Simulation summary

Q: What does GGA-PBEsol give for tetragonal SnSSe [I41md, no. 109] (+0.5% uniaxial deformation along [110])?
A: The computed smallest direct gap is 0.591 eV.

Task: estimate the B3PW91 result for BaScCuTe3 [Cmcm].
Answer: computed smallest direct gap 1.677 eV

Q: What does TASK give for orthorhombic ordered Ba0.75Ca0.25O [Cmmm, no. 65] (using the Sr3CaO4 cell parameters)?
A: The computed smallest direct gap is 2.096 eV.

Q: What does DD-r2SCANH give for cubic ordered Mg0.25Cd0.75Se [P-43m, no. 215] (using the MgCd3S4 cell parameters)?
A: The computed smallest direct gap is 2.954 eV.

Q: What does r²SCAN give for tetragonal ordered Hf0.5Zr0.5O2 [I-4m2, no. 119] (P = 5 GPa)?
A: The computed smallest direct gap is 4.904 eV.

Task: estimate the DD-r2SCANH result for monoclinic Sr2MgB2O6 [C2/m, no. 12].
Answer: computed smallest direct gap 8.465 eV
Experiment gives it an optical gap of 7.21 eV (single crystal, UV cut-off edge in transmission).

Task: estimate the RS-DDH result for LiIn2SbTe2 [I-4m2] (+1.5% biaxial strain in the (110) plane, other dimensions held).
Answer: computed smallest direct gap 0.997 eV

Q: What does RS-DDH give for trigonal BiGaSO6 [P312, no. 149]?
A: The computed smallest direct gap is 4.156 eV.

Q: What does HSE give for trigonal GaAl2NP2 [P3m1, no. 156] (biaxially strained by +1% in the (0001) plane) (remark: doubtful: the cell may not be fully relaxed)?
A: The computed smallest direct gap is 0.903 eV.

Q: What does TASK give for rhombohedral Ba2AgP [R-3m, no. 166]?
A: The computed smallest direct gap is 1.596 eV.

Task: estimate the HSE result for rhombohedral AlS (aluminum monosulfide) [R-3m, no. 166].
Answer: computed smallest direct gap 3.317 eV

Q: What does HSE give for rhombohedral ordered Mg0.5Zn0.5S [R3m, no. 160] (using the MgZnSe2 cell parameters)?
A: The computed smallest direct gap is 2.981 eV.

Task: estimate the sX-LDA result for orthorhombic YSeI [Pmmn, no. 59] (biaxially strained by -3% in the (001) plane).
Answer: computed smallest direct gap 2.426 eV, energy relative to the unstrained cell 17.07 meV/atom and mean in-plane stress, positive in tension -2.712 GPa

Q: What does TPSS give for monoclinic ordered ZrS1.5Se0.5 [Pm, no. 6]?
A: The computed smallest direct gap is 0.975 eV.

Task: estimate the M06-SX result for rhombohedral Mg2Zn3Se4Te [R3m, no. 160].
Answer: computed smallest direct gap 1.655 eV

Q: What does DD-RSH-CAM give for monoclinic Sr2AgAuO4 [C2/m, no. 12] (biaxially strained by -0.5% in the (100) plane)?
A: The computed smallest direct gap is 2.290 eV.

Q: What does BLYP give for cubic NaBaScWO6 [F-43m, no. 216]?
A: The computed smallest direct gap is 2.408 eV.

Q: What does LDA give for wurtzite aluminum phosphide ((0001) biaxial strain, ε_∥ = +1.6%, ε_⊥ = 0)?
A: The computed smallest direct gap is 2.079 eV.
Experimentally, unstrained AlP (zincblende, F-43m) has a smallest direct gap of 3.62 eV (298 K).

Q: What does HSE give for monoclinic indium tantalate (-0.5% uniaxial deformation along [010])?
A: The computed smallest direct gap is 5.495 eV.

Q: What does revTPSS give for cubic Ra2ZnWO6 [Fm-3m, no. 225]?
A: The computed smallest direct gap is 3.175 eV.

Task: estimate the DSH result for beta-tungsten trioxide [Pbcn, no. 60] (-0.5% uniaxial deformation along [100]).
Answer: computed smallest direct gap 3.492 eV
Experimentally, unstrained WO3 (P21/c) has a smallest direct gap of 3.5 eV (direct optical gap, photoelectrochemical).

Q: What does GGA-PBEsol give for ZnGaAlS2O2 [C2] (-2% biaxial strain in the (001) plane)?
A: The computed smallest direct gap is 1.579 eV.

Task: estimate the HSE result for pyrite platinum pernitride.
Answer: computed smallest direct gap 2.723 eV

Q: What does PBEsol+D3(BJ) give for ZnAlAsS [R3m] (-3.6% biaxial strain in the (0001) plane)?
A: The computed smallest direct gap is 1.126 eV.